Calculated properties

## Li2GaInO4 (space group C2/m)
r²SCAN results
cell volume per atom: 9.9 A^3/atom

## PbSnGe2 (space group P-4m2)
PW91 results
remark: doubtful
N(E) within ~0.2 eV of EF: 0.131 states/eV per atom

## LiNbO3-type lithium tantalate
SevenNet-0 (machine-learned potential) results
bulk modulus B0: 114 GPa
measured: bulk modulus 126.36 GPa (trigonal, 298 K, adiabatic, Hill average of single-crystal elastic constants)

## Re3Mo (space group P63/mmc)
LDA results
remark: doubtful: it includes the strain energy of another functional's geometry
formation energy: 0.13 eV/atom

## AlCuMo2 (space group P4/mmm)
r²SCAN results
cell volume per atom: 14.4 A^3/atom

## ordered ZnSe0.75Te0.25 (space group P3m1)
PET-MAD-S 1.6 (machine-learned potential) results
cell volume per atom: 24.2 A^3/atom

## silver sulfide iodide (space group R3)
PBE results
C13: 31.53 GPa
C33: 50.27 GPa
C44: 7.66 GPa
Hill-averaged Poisson ratio: 0.390
polycrystalline longitudinal sound velocity: 2.862 km s⁻¹
transverse wave speed cT in a polycrystalline solid: 1.218 km s⁻¹

## AuYO2 (space group P63/mmc), +1.5% biaxial strain in the (0001) plane
PBE results
E(ε) − E(0): 3.541 meV/atom
average of the two in-plane principal stresses (tension taken as positive): 2.395 GPa

## VHfSe4, 2D sheet, +0.5% uniaxial strain along a shortest lattice vector
PBE results
total magnetic moment per atom: 0.19 μ_B/atom

## β-sodium disulfide, +1.5% biaxial strain in the (11-20) plane
GW (G₀W₀@PBEsol) results
calculated lowest direct band-gap energy E_dir: 2.763 eV

## orthorhombic dinickel germanide
PBE results
remark: doubtful: it includes the strain energy of another functional's geometry
formation energy: -0.29 eV/atom
measured: formation enthalpy -26.3 kcal/mol (298 K)

## rock-salt SnSb (space group Fm-3m)
PBEsol results
cell volume per atom: 28.0 A^3/atom
measured: volume 28.79 Å³/atom (diffraction)